First-principles data

[r2SCAN+D4] GeSe in Cmc21, (010) surface: IP = 4.96 eV [experimental value: GeSe (orthorhombic (GeS-type, Pnma)): ionisation energy 5.47 eV (photoemission)]
[PBEsol] Ni3Ba4H12 in Im-3m: magnetic moment per atom = 0.00 μ_B/atom
[r²SCAN] AgBaP in P63/mmc: ion-clamped dielectric constant (r²SCAN) = 10.78
[r²SCAN] W5Nb4La4O27 in P4/mmm, wavelength: 633, thickness: 10: lowest of the three principal plasma energies = 2.39 eV, plasma frequency anisotropy ωp,mid/ωp,max along the principal axes = 0.53, photon-energy span of the optically clear window above the lowest-lying plasmon mode = 1.96 eV, R(633 nm) = 28 %, quasi-static Q_LSPR (−ε1/ε2) at 633 nm = 0.16, lightness index L* = 48
[r2SCAN+U] Ni5O8 in P63mc: max. atomic moment = 1.63 Bohr magnetons, Js = 0.00 T, energy gain of the FM state over the most stable alternative spin configuration = -38 meV per magnetic atom
[r²SCAN] MoZr4 in C2/m: formation energy from the elements = 0.06 eV per atom
[r2SCAN+D4] CdI2-type germanium ditelluride, (11-21) slab: surface energy σ = 0.15 J m⁻²
[r²SCAN] galena (lead sulfide) in Fm-3m: volumetric mass density = 7.45 g/cc, cohesion energy = 3.55 eV per atom [experimental value: density 7.597 g/cm³, cohesive energy 2.95 eV per atom (heats of formation)]